DFT results

## FeRhPd2 (Pmmn, no. 59)
r²SCAN results
Pd quadrupolar coupling magnitude: 23.6 MHz
highest ν_NQR(Pd): 7.08 MHz

## Y6CrO12 (R-3, no. 148)
r²SCAN results
m_n* parallel to the (001) plane: 14 mₑ
electron effective mass along the c axis: 4.2 mₑ

## Sr2Pd4Sb3As (P-4m2)
r²SCAN results
shortest Pd–As distance: 2.64 Å
shortest Pd–Sb distance: 2.64 Å
shortest Sr–Sb distance: 3.50 Å

## ZrCoGe (P4/nmm, no. 129)
r²SCAN results
formation enthalpy: -0.66 eV atom⁻¹

## SrTmCuSe3 (Cmcm, no. 63)
HSE06 results
remark: 4f levels left out
computed band gap: 1.93 eV
experiment: smallest direct gap = 2.33 eV (powder, optical absorption)

## eta-Mo4Co2C
r²SCAN results
principal EFG component V_zz at the Co site: -0.79 ×10²¹ V/m²
EFG asymmetry parameter η at the Co site: 0.00
Co quadrupolar coupling magnitude: 8.05 MHz
highest ν_NQR(Co): 1.73 MHz
principal EFG component V_zz at the C site: -0.09 ×10²¹ V/m²
EFG asymmetry parameter η at the C site: 0.00

## La5InGe2 (I4/mcm, no. 140)
r²SCAN results
shortest La–Ge distance: 3.06 Å
shortest La–In distance: 3.53 Å

## Mg2Pd3 (C2/m, no. 12)
r²SCAN results
Pd 4d PDOS at E_F (states/eV/Pd atom): 0.16